optB88-vdW//r²SCAN+rVV10 run on TiN (100), bare, reaction Mo(NtBu)2(NMe2)2 → Mo(NtBu)2(NMe2)* + NMe2* (Mo(NtBu)2(NMe2)2 = bis(tert-butylimido)bis(dimethylamido)molybdenum) at a full inhibitor layer of 3-hexyne (bound by hexyne → C6H9* + ½ H2; 2.8 per nm²), less one molecule per cell,, 1.78 nm² cell (remark: not checked against measurements; a product has no bond to the surface, and might desorb) finished: reaction energy before product desorption, relative to the separated reactants = -0.50 eV
scalar-relativistic r²SCAN run on fluorine–antimony neutral-atom pair in isolation, lowest electronic state found finished: E(next) − E(lowest) for the electron configurations found at R = 0.4 Å = 0.58 eV, E(next) − E(lowest) for the electron configurations found at R = 0.45 Å = 0.32 eV, E(next) − E(lowest) for the electron configurations found at R = 0.5 Å = 0.87 eV, E(next) − E(lowest) for the electron configurations found at R = 0.8 Å = 0.87 eV, E(next) − E(lowest) for the electron configurations found at R = 0.9 Å = 0.01 eV
CCSD(T)//ωB97X-D3(BJ) run on the gas-phase dissociative ionization e⁻ + BaF → Ba⁺ + F + 2 e⁻ (remark: not checked against measurements) finished: thermochemical threshold at 0 K = 11.07 eV
a collision-limit estimate on ωB97M-V//PBE0-D3(BJ) run on gas-phase reaction AuMe3(NCMe) → AuMe3 + MeCN, NCMe: acetonitrile (remark: not checked against measurements) finished: upper limit of log10 k∞ (k∞ in s⁻¹) at 200 °C = 8.0, upper limit of log10 k∞ (k∞ in s⁻¹) at 300 °C = 9.6, upper limit of log10 k∞ (k∞ in s⁻¹) at 400 °C = 10.7
RPBE run on S on the Ti site at the (101) twin boundary in C54 TiSi2, one solute atom per 0.80 nm², with a the shortest axis and c the longest (remark: not checked against measurements) finished: Rice-Wang change in work of separation per solute atom, solute at its most stable site on either fracture surface (negative if embrittling) = -4.24 eV
PBEsol (partly with r²SCAN force constants) + T-matrix and Boltzmann transport run on cubic InP [F-43m], O-on-P substitution, charge -1, no free-carrier scattering, 1e20 defects/cm³ (remark: the same calculation in r2SCAN missed its lab check on dopants that give free carriers; the defect's scattering is probably a little low; from a small supercell, whose images affect the defect strongly) finished: κ_ph at 300 K for a 20 nm phonon-boundary scattering length = 3.53 W m⁻¹ K⁻¹, κ_ph at 300 K for a 100 nm phonon-boundary scattering length = 7.62 W m⁻¹ K⁻¹, κ_ph at 300 K for a 1000 nm phonon-boundary scattering length = 15.6 W m⁻¹ K⁻¹
r²SCAN run on clean Ir-terminated IrSi(101) surface (MnP-type structure), cut with its top layer 0.21 Å above the next (Si) layer, primitive surface cell (remark: not checked against measurements) finished: fraction of electrons reflected into a different band = 0.20
r²SCAN run on Ni2ZrAl [Fm-3m] (remark: the lattice has imaginary phonons at 295 K in one or more functionals) finished: lattice parameter along the a axis = 6.0839 Å; vs measured: a = 6.123 Å (Cu2MnAl type)
scalar-relativistic PBE0 run on an isolated pair of neutral Ba and Re atoms, lowest electronic state found, relative to the separate atoms (remark: not checked against measurements; lacks spin-orbit coupling, which matters here) finished: E_int at R = 2 Å = 1.656 eV, E_int at R = 2.2 Å = -0.402 eV, E_int at R = 2.4 Å = -1.001 eV
r²SCAN+rVV10 run on brookite TiO2:Al (2 Al_Ti + 1 V_O per 8 f.u.), one quasi-random cell, stress-free (remark: this method missed its lab check; these methods wrongly put other TiO2 phases below rutile; the brookite cell's phonons weren't tested) finished: relative energy (rutile = 0) = -21.1 meV per formula unit
RPBE run on lone Ir adatom on 1.5% biaxially compressed W(110) (remark: the same calculation in r2SCAN+rVV10 missed its lab check on metal adatoms) finished: E_ad, free-atom reference (negative for exothermic adsorption) = -7.044 eV
rev-vdW-DF2 run on atomic F adsorbed on Al-terminated RuAl(100) precovered with 16.7 F per nm², 1.07 nm² cell (remark: this method missed its lab check on clean surfaces; the surface itself rearranges; the search may have missed a lower arrangement of the layer) finished: adsorbate binding energy (negative = attractive) = -4.49 eV, change in E_ads with respect to the pristine surface (positive = less strongly bound) = 1.44 eV
PBEsol on r²SCAN geometries run on TaN(001)–amorphous Al2O3–TaN(001) junction with O added at an areal density of 4.8 nm⁻², model's 2 Ta atoms bonded to six N and two Ta in the electrode in a stack (remark: atoms' shifts narrowly missed their lab check; one small model of the interface; the stack has a lower, rebuilt form) finished: mean Ta 4f XPS binding-energy shift (initial-state approximation, referenced to the mean line position inside the electrode) = -0.36 eV, minimum initial-state contribution to the Ta 4f binding-energy shift, measured from the mean line inside the electrode = -0.36 eV, max. initial-state Ta 4f BE shift vs. the mean BE inside the electrode = -0.35 eV
HSE06 run on trigonal Te [P3121], Ta interstitial defect, with the pure elements as reservoirs (remark: an unsure finite-size correction; a lower state may be missing; a hybrid suits this metal reservoir poorly; not checked against measurements) finished: formation energy for E_F in the middle of the band gap = 1.61 eV, most stable charge state with the Fermi level at midgap = 2 e, defect formation energy at the valence band maximum (q = +3) = 0.80 eV, defect formation energy at the valence band maximum (q = +2) = 0.89 eV, defect formation energy at the valence band maximum (q = 0) = 1.78 eV, defect formation energy at the valence band maximum (q = -1) = 2.29 eV
PBEsol (partly with r²SCAN force constants) + T-matrix and Boltzmann transport run on zinc-blende BP [F-43m], W-on-B substitution, charge +1, 2 unpaired electrons, no free-carrier scattering, 1e20 defects/cm³ (remark: the same calculation in r2SCAN missed its lab check on dopants that give free carriers; leaves out scattering by the defect's spin or reorientation; from a small supercell, whose images affect the defect strongly) finished: average inverse relaxation time for phonon-defect scattering at 1.5 THz = 3.2 ns⁻¹, average inverse relaxation time for phonon-defect scattering at 2 THz = 38 ns⁻¹, average inverse relaxation time for phonon-defect scattering at 3 THz = 110 ns⁻¹, average inverse relaxation time for phonon-defect scattering at 4 THz = 41 ns⁻¹, average inverse relaxation time for phonon-defect scattering at 6 THz = 160 ns⁻¹, average inverse relaxation time for phonon-defect scattering at 8 THz = 160 ns⁻¹
r²SCAN run on carrollite (Co2CuS4) finished: lattice parameter along the a axis = 9.428 Å; vs measured: a = 9.463 Å (295 K, powder XRD)
scalar-relativistic LDA run on an isolated pair of neutral Co and Se atoms, lowest electronic state found, classical scattering by the repulsive part of the potential, by centre-of-mass energy (remark: not checked against measurements) finished: elastic momentum-transfer cross section Q_m at 100 eV = 3.55 Å², elastic momentum-transfer cross section Q_m at 300 eV = 2.29 Å², elastic momentum-transfer cross section Q_m at 1000 eV = 1.25 Å², elastic momentum-transfer cross section Q_m at 3000 eV = 0.631 Å²
optB88-vdW//rev-vdW-DF2 run on CH3CH(CH3)NCH2 adsorbed on Ni/Si-terminated NiSi(111) (remark: the same calculation in rev-vdW-DF2 missed its lab check) finished: adsorbate binding energy (negative = attractive) = -2.51 eV, formation energy referenced to gas-phase CH4, NH3 and H2 = 1.61 eV
r²SCAN+rVV10 run on free-standing α-Al2O3(11-20) slab (corundum, R-3c) with 4 cation layers, indexed on a 4.8 × 4.8 × 13.0 Å cell, bare (remark: this method missed its lab check) finished: surface relaxation of the metal-layer spacing d_1,2 compared with the bulk crystal (first layer outermost, mean of both surfaces) = -0.7 %, surface relaxation of the metal-layer spacing d_2,3 compared with the bulk crystal (first layer outermost, mean of both surfaces) = 0.6 %
HISS run on stack of orthorhombic HfO2(100) on amorphous SiO2, interface 2 (remark: one small model of the interface; the same calculation in HSE06 missed its lab check) finished: valence band offset (VBM of orthorhombic HfO2 less that of amorphous SiO2) = 0.45 eV, conduction band offset (CBM of amorphous SiO2 less that of orthorhombic HfO2) = 1.18 eV
ωB97M-V//ωB97X-D3(BJ) run on SH neutral loss (Nb(SH)5⁻ → Nb(SH)4⁻, gas phase) (remark: not checked against measurements; far from the other functionals; a ground state's spin is unsure) finished: dissociation energy (T = 0 K) = 3.04 eV
ωB97M-V//ωB97X-D3(BJ) run on reaction HfCl2(OH)(g) + e⁻ → HfCl2⁺(g) + OH⁻(g) + e⁻ (remark: not checked against measurements) finished: thermochemical threshold at 0 K = 11.50 eV
r²SCAN-D4/SMD//B3LYP-D4 run on hydrolysis of the Si–N bond in the silicon nitride cluster model Si(NHSiH3)2(OH)-NHSiH3 by water in aqueous solution, 3 further explicit waters, in pure water, direct path with no adduct (remark: this method missed its lab check; ωB97M-V's Si-N barriers are far below those from measured etch rates) finished: ΔG‡(25 °C, largest rise from reactants or any earlier minimum) = 91.6 kJ/mol, lg(k/s⁻¹) per bond from Eyring theory in pure H2O at 25 °C = -3.3
HSE06 on r²SCAN geometries run on non-crystalline In–Ga–Zn oxide with [In]:[Ga]:[Zn] = 1:1:4, In atom (bonded to 5 O; 2.65 Å from the defect) at interstitial H (charge +1; as a hydroxyl; nearest metals Zn at 2.3 Å, Zn at 2.4 Å, Zn at 2.5 Å, Zn at 2.6 Å and In at 2.7 Å) (remark: such values missed their lab check, which had only other elements; a learned potential made the glass) finished: quadrupole coupling constant C_Q of ¹¹⁵In = 321 MHz
PBEsol on rescaled r²SCAN geometries run on Si [Fd-3m], cleavage fracture on (111) planes, cut between atomic planes 2.36 Å apart, reconstructed in a cell of 3.85 × 6.66 Å (remark: not checked against measurements) finished: ideal work of separation to form two relaxed surfaces in the most favorable configuration found with r2SCAN = 2.76 J/m^2
r²SCAN run on non-crystalline In–Ga–Zn oxide with [In]:[Ga]:[Zn] = 1:3:6, Zn atom (with a share of the trapped electrons; neighbours O at 1.95, 2.00 and 2.02 Å; nearest metal Zn at 2.62 Å; 1.8 Å from the defect) at an O vacancy (charge 0; the missing O was bonded to 4 Zn; nearest metals Zn at 1.6 Å, Zn at 1.7 Å, Zn at 1.8 Å, Zn at 1.9 Å and Zn at 2.7 Å) (remark: a learned potential made the glass) finished: excess s-electron population in the atomic sphere over that of the same atom in the absence of the defect = 0.05
harmonic transition-state theory on optB88-vdW//rev-vdW-DF2 run on MoBr2* + H* → MoBr* + HBr* step on the (111) surface of Mo (remark: the same calculation in rev-vdW-DF2 missed its lab check on barriers; probably too high; no saddle, and the path may rise further) finished: log10 of the forward rate constant in s⁻¹ at 200 °C, per site at unit coverages = -11.4, log10 of the forward rate constant in s⁻¹ at 300 °C, per site at unit coverages = -6.9, log10 of the forward rate constant in s⁻¹ at 400 °C, per site at unit coverages = -3.7, log10 of the backward rate constant in site⁻¹ s⁻¹ at 300 °C and unit coverages = 13.1
PBEsol run on perovskite (SrTiO3)_4 containing 3 substitutional Ba at Sr positions, lowest arrangement found, (001) film at -3% biaxial strain, space group P4mm, pseudocubic axes a ≤ b, single domain at 0 K and fixed strain (remark: the same calculation in r2SCAN+rVV10 missed its lab check; for one orientation of the dopants; the cell is polar, so this may be a frozen ferroelectric's response; r2SCAN+rVV10 missed a lab check of how strain shifts anatase's soft mode; omits the quantum motion that keeps real SrTiO3 non-polar) finished: induced OOP polarization at 1 MV/cm (dielectrically softer sense) = 1.95 μC/cm², capacitive energy density at 1 MV/cm (E ⊥ film plane, softer bias direction) = 0.99 J/cm³
PBE0-D3(BJ)//ωB97X-D3(BJ) run on gas-phase dissociative ionization e⁻ + Si(CH2Ph)F3 → Si(CH2Ph)F2⁺ (rearranged) + F + 2 e⁻ (remark: not checked against measurements) finished: thermochemical threshold at 0 K = 13.51 eV
harmonic transition-state theory on RPBE//rev-vdW-DF2 run on reaction Mo((CH3)3CN)2* → Mo(CH3C(CH2)(CH3)N)((CH3)3CN)* + H* on Si-terminated hexagonal MoSi2(10-11) finished: log10(k_f/s⁻¹) at 200 °C = -0.9, log10(k_f/s⁻¹) at 300 °C = 1.6, log10(k_f/s⁻¹) at 400 °C = 3.3, log10 of the backward rate constant in site⁻¹ s⁻¹ at 300 °C and unit coverages = 1.9
r²SCAN+rVV10 run on zincblende AlN with 33.3% Sc cation substitution, stress-free, one quasi-random Al32Sc16N48 cell (remark: not checked against measurements) finished: ΔE relative to wurtzite = 43.9 meV per formula unit
PBE0-D3(BJ)//ωB97X-D3(BJ) run on gas-phase dissociative ionization e⁻ + InCl(OEt) → In(OEt) + Cl⁺ + 2 e⁻ (remark: not checked against measurements) finished: thermochemical threshold at 0 K = 15.09 eV